Computed values

| Formula | Space group | Method | Result | observed |
|---|---|---|---|---|
| Al2BiSb(110) slab | I-42d | DFT (r2SCAN) | adsorption energy of whole NH3 in r2SCAN -1.38 eV | - |
| orthorhombic LaScO3 | Pnma | hybrid DFT (HSE06) | computed least direct gap 5.85 eV | band gap = 6.0 eV (onset of optical conductivity) |